Calculated properties

crystal & space group & method & result & expt. \\
\hline
ordered Sn$_{0.25}$Ge$_{0.75}$Te & No. 160 & r²SCAN+rVV10 & K/G 1.43; speed of sound (longitudinal) 3.30 km s⁻¹; S-wave velocity V$_S$ 1.99 km s⁻¹; Debye sound velocity v$_D$ 2.20 km s⁻¹; Debye temperature (Θ$_D$) 214 K; minimum lattice thermal conductivity κ$_{min}$ 0.43 W/mK & Sn0.25Ge0.75Te (alloy, R3m): longitudinal speed of sound = 3 km/s (resonant ultrasound spectroscopy), transverse speed of sound = 1.6 km/s (resonant ultrasound spectroscopy) \\
C$_{12}$H$_{17}$NO$_4$S & No. 4 & r²SCAN+rVV10 & elastic modulus c$_{44}$ 8.3 GPa; elastic modulus c$_{55}$ 6.8 GPa; elastic modulus c$_{66}$ 1.9 GPa; elastic modulus c$_{15}$ 5.3 GPa; elastic modulus c$_{25}$ 1.4 GPa; elastic modulus c$_{35}$ 1.4 GPa & - \\